DFT results

PET-OMat-S+D3(BJ) (machine-learned potential) run on Sc₄InAl₂N₇ (space group R3m) finished: E_form = -1.5 eV per atom
PBE run on Sc3BPb (space group Pm-3m) (remark: without LO-TO splitting) finished: ω_max(Γ) = 459 1/cm
PBEsol run on SnSi₂Ge₃ (space group Imm2) finished: lowest optical phonon frequency at Γ (imaginary shown as negative) = 61.21 1/cm
r²SCAN run on Ca₂SnGeF₈ (space group P4mm) finished: calculated Eg (direct) = 4.172 eV
PBE run on CrGeTe2 (space group Pnnm), +1.6% biaxial strain in the (001) plane finished: maximum distance from Ge to its first-shell neighbors = 3.005 Å, lattice strain Δd/d0 of the (001) planes = -1.448 %
PBEsol run on TaRuAlCo (space group Pmmm), on the lattice of TaRuIrCo finished: mean nearest-neighbor separation = 2.663 Å, avg. NN distance at the Al site (12 neighbors) = 2.677 Å
HSE06 run on Ba₂SnZrO₆ (space group P4/mmm) finished: calculated Eg = 4.0 eV [experiment: BaZr0.5Sn0.5O3 (alloy, Pm-3m): band gap 4.2 eV (UV-vis diffuse reflectance at room temperature)]
GW (G₀W₀@LDA) run on wurtzite AlN (space group P6₃mc), -2.4% biaxial strain in the (0001) plane, other dimensions held finished: calculated Eg = 6.7 eV [experiment: unstrained AlN (adamantine, P63mc): band gap 6.2 eV (300 K)]
GFN1-xTB (tight binding) run on ordered Sn₀.₅Ge₀.₅ (space group P6₃mc), at 6 GPa finished: atomic volume = 26 Å3/atom
PET-OMat-S (machine-learned potential) run on WMoRu2Co4 (space group Amm2), +2% biaxial strain in the (001) plane finished: strain energy per atom = 15.20 meV per atom, mean in-plane normal stress in the tension-positive convention = 9.328 GPa
revPBE run on LiAsCr₄O₈ (space group I4̄m2) finished: maximum local spin moment = 2.723 μB
LDA run on LiGe2N3 (space group Cmc21) finished: harmonic mean of the directional hole effective masses = 0.812 m_e
MS2 run on Fe₃Ni (space group Pm3̄m), on the lattice of Fe3Pt finished: net magnetic moment μ = 2.3 μB per atom
PBE run on zinc-blende InAs (space group F-43m), +3% biaxial strain in the (110) plane, other dimensions held finished: lowest optical phonon frequency at Γ (imaginary shown as negative) = 182.2 1/cm
optB88-vdW run on Heusler TiCo₂Sn finished: incompressibility = 177 GPa
PBEsol run on Hf2NiCu (space group Amm2), +0.5% biaxial strain in the (001) plane finished: near-Fermi-level density of states (DOS, window half-width ≈ 0.2 eV) = 0.969 states/eV per atom, mean Fermi velocity ⟨vF⟩ = 2.227 10⁵ m/s, strain energy per atom = 0.355 meV per atom
PW91 run on Pb2AlNbO6 (space group P4/mmm) (remark: doubtful: it includes the strain energy of another functional's geometry) finished: E_form = -2.2 eV per atom
LDA run on InAlBN₃ (space group P3m1) finished: atomic volume = 10 Å3/atom
r2SCAN+rVV10 run on ordered Sn₀.₃Ge₀.₃Si₀.₄ (space group Imm2), +1.5% uniaxial strain along [010], other dimensions held finished: near-Fermi-level density of states (DOS, window half-width ≈ 0.2 eV) = 0.079 states/eV per atom
PBE run on CaGa₅ (space group F4̄3m) finished: length of lattice vector a = 7.917 Å, mass density = 5.203 g/cm³, mean nearest-neighbor separation = 2.950 Å, distance from calcium to the closest atom in its first coordination shell = 3.284 Å, maximum distance from Ca to its first-shell neighbors = 3.428 Å
PET-OMAD-S (machine-learned potential) run on zinc-blende CdTe (space group F-43m), +2.4% uniaxial strain along [111] finished: atomic volume = 35 Å3/atom [experiment: unstrained CdTe (F-43m): volume 34.01 Å³/atom (diffraction)]
GLLB-SC run on BaBiO₂Br (space group I4mm), -1% uniaxial strain along [110] finished: calculated Eg = 3.8 eV
GFN1-xTB (tight binding) run on Ge2SiC (space group P3m1) finished: atomic volume = 18 Å3/atom
PET-OMat-S (machine-learned potential) run on V₂WTa (space group Fm3̄m) (remark: without LO-TO splitting) finished: ω_max(Γ) = 246 1/cm